DFT results

Formula; Symmetry; Case; Method; Remark; Ionization potential [eV]; observed
germanium(II) sulfide; P6_3mc, no. 186; freestanding sheet, 3 layers thick; v2-sregTM; doubtful; 6.21; GeS (orthorhombic (GeS-type, Pnma)): ionisation energy 5.7 eV (photoemission)
MgHgS2; Cm; (010) surface, 10.3 Å film; hybrid DFT (HSE06); -; 6.61; -
ordered Mg0.5Cd0.5Te(110) surface; Pmc2_1, no. 26; 11.9 Å slab; DFT-PBEsol; -; 5.58; -
monoclinic wolframite scandium orthoniobate(110) surface; -; 7.3 Å slab; HSE12s; -; 7.95; -
CaCuBi(010) surface; Pnma, no. 62; 11.5 Å slab; MS1; -; 3.43; -
HfZr2S3Se3; -; neutral v(Zr) (site 2 of 2) in a sheet, 27-atom supercell; mTASK; doubtful; 6.58; -
Pb2CdS3; Immm; (001) surface, 6.1 Å film; HSEsol; -; 4.64; -
Na4UO5(001) surface; I4/m, no. 87; 6.9 Å slab; DFT-PBEsol; -; 3.97; -
TlIn4I5(100) surface; Immm, no. 71; 7.2 Å slab; WC; -; 4.53; -
CaBiO2Cl(001) surface; P2_1/m, no. 11; 14.9 Å slab; hybrid DFT (HSE06); -; 5.54; -
Mg2Pb2SnS5(11-20) surface; R3m, no. 160; 3.9 Å slab; DFT-PBEsol; -; 5.20; -
Y2LuScO6; P21/c; (010) surface, 10.9 Å film; r2SCAN+D3(BJ)-ATM; -; 5.59; -